DFT results

vdW-DF-cx gives NbTaO4 in P21/c (at 4 GPa) a calculated band gap of 0.00 eV. PBEsol gives In₂GaAlP₄ in Cm a calculated band gap of 1.13 eV. In experiments on Al0.25Ga0.25In0.5P (alloy, F-43m), the band gap is 2.25 eV (disordered alloy, at direct-indirect crossover composition). PBE0@PBE gives Zr3N2O3 in Cmcm (+2.4% biaxial strain in the (001) plane) a calculated band gap of 5.04 eV. PBE gives W₂NbCN₂ in Cm (Cm-ordered, unlike-pair fraction 56%) a calculated band gap of 0.00 eV. WC predicts that ordered Zr₀.₂₅Ti₀.₇₅O₂ in C222 has a calculated band gap of 2.27 eV. PBEsol gives In₅ScN₆ in Cm a calculated band gap of 0.43 eV. PBE0@PBE predicts that cubic SrSnO₃ in Pm-3m has a calculated band gap of 3.51 eV. In experiments on SrSnO3 (Pnma), the band gap is 4.0 eV (approximate value). LDA gives Pt₃PdSi₄ in Pm ((100)-plane biaxial strain: +3.6%) a calculated band gap of 0.00 eV. vdW-DF-cx predicts that Ba₂SrHf₃O₉ in Pmm2 has a calculated band gap of 3.57 eV. PBE predicts that TaNbN2 in P-6 (-3% uniaxial strain along [0001]) has a calculated band gap of 0.00 eV. LDA predicts that Ca₅CdO₆ in Cm (uniaxial [100] strain of -1.5%) has a calculated band gap of 2.31 eV. PBE+D3 predicts that SnGeO₃ in R32 has a calculated band gap of 0.65 eV. PBE+rVV10L+U predicts that SnSi3O8 in C2 has a calculated band gap of 3.52 eV. GW (G0W0 from PBE) gives WMoSe4 in P-6m2 a calculated band gap of 1.30 eV. As measured, Mo0.5W0.5Se2 (monolayer, P63/mmc) has an optical gap of 1.57 eV (monolayer, 300 K, photoluminescence). PBEsol gives In2Ga2P3As in Pmm2 a calculated band gap of 0.59 eV. PBEsol gives HfSiO₄ in P-3m1 a calculated band gap of 3.98 eV. Experimentally, HfSiO4 (amorphous) has a band gap of 6.0 eV. HSE06 predicts that zinc-blende SnC in F-43m (at 12 GPa) has a calculated band gap of 1.98 eV. r2SCAN predicts that Ba₃ZrPb₂O₉ in P4/mmm has a calculated band gap of 0.00 eV. PBE+D3(BJ) predicts that PtNiTe₂ in R3m (biaxially strained by +1% in the (0001) plane, cell otherwise fixed) has a calculated band gap of 0.00 eV. LDA gives ordered GaSe₀.₂₅S₀.₇₅ in P3m1 a calculated band gap of 1.17 eV. HSE03 gives ScBN₂ in P3m1 a calculated band gap of 3.03 eV. HSE06 gives a two-dimensional crystal of GeBi₂Te₄ (in-plane ε_xx = ε_yy = +2%) a calculated band gap of 0.54 eV. r2SCAN+D3(BJ) predicts that B2 LaTe has a calculated band gap of 0.00 eV. As measured, LaTe (NaCl type, Fm-3m) has a band gap of 0 eV (a metal, no gap). HSE06@PBE predicts that wurtzite H₄NF (biaxially strained by +1% in the (0001) plane, cell otherwise fixed) has a calculated band gap of 8.10 eV. PBE predicts that fluorite-type TiH₂ (at p = 9 GPa) has a calculated band gap of 0.00 eV. Experimentally, TiH2 (Fm-3m) at ambient pressure has a band gap of 0 eV (metallic, no gap). LDA predicts that tetragonal CsO₂ in I4/mmm ((001)-plane biaxial strain: -1.2%) has a calculated band gap of 0.00 eV. r2SCAN gives wurtzite ZnSe in P6₃mc a calculated band gap of 1.95 eV. Experiment gives it a band gap of 2.8 eV (wurtzite). optB88-vdW predicts that YAgO₂ in P6₃/mmc has a calculated band gap of 2.49 eV. PBE0 predicts that stannite-type Cu₂ZnSnSe₄ has a calculated band gap of 1.26 eV. Measurements on Cu2ZnSnSe4 (tetragonal, I-4) find a band gap of 1.0 eV. PBE predicts that vacancy-ordered double perovskite Cs₂HfCl₆ (cell parameters taken from Cs₂GeCl₆) has a calculated band gap of 4.22 eV. In the lab, unstrained Cs2HfCl6 (Fm-3m) shows an optical gap of 5.6 eV (powder, photoluminescence excitation maximum of the intrinsic 375 nm emission). HSE06@PBE gives LaAlTa₂S₈ in Cm (biaxially strained by -3% in the (001) plane, cell otherwise fixed) a calculated band gap of 1.73 eV. HSE06@PBE gives Pb₄Hg₄S₇Se in Cm (cell parameters taken from Pb₄Cd₄S₇Se) a calculated band gap of 1.61 eV.